We ran a learned potential, on a structure that the potential relaxed and DFT didn't on LiMo2Ge4 (I4/mmm, No. 139) and found that its equilibrium volume V_0 from ML force field relaxation only (no DFT relaxation) is 14.83 Å³/atom, its formation energy from a machine-learning potential on its own relaxed structure without DFT relaxation is -0.106 eV/atom and its machine-learned force field energy above the hull of competing phases (MLFF-optimised geometry, not optimised by DFT) is 119 meV per atom.

When Li3Ga2BH12 (C2, No. 5) is calculated with a learned potential, on a structure that the potential relaxed and DFT didn't, the equilibrium volume V_0 from ML force field relaxation only (no DFT relaxation) is 10.56 Å³/atom.

When LiGaSi (P63mc, No. 186) is calculated with a learned potential, on a structure that the potential relaxed and DFT didn't, the equilibrium volume V_0 from ML force field relaxation only (no DFT relaxation) is 16.26 Å³/atom, the formation energy from a machine-learning potential on its own relaxed structure without DFT relaxation is -0.223 eV/atom and the machine-learned force field energy above the hull of competing phases (MLFF-optimised geometry, not optimised by DFT) is 2 meV per atom. As measured, LiGaSi (F-43m) has a volume of 18.83 Å³/atom (diffraction).

When Li11BiO8 (P-1, No. 2) is calculated with a learned potential, on a structure that the potential relaxed and DFT didn't, the equilibrium volume V_0 from ML force field relaxation only (no DFT relaxation) is 8.85 Å³/atom, the formation energy from a machine-learning potential on its own relaxed structure without DFT relaxation is -1.924 eV/atom and the machine-learned force field energy above the hull of competing phases (MLFF-optimised geometry, not optimised by DFT) is 25 meV per atom.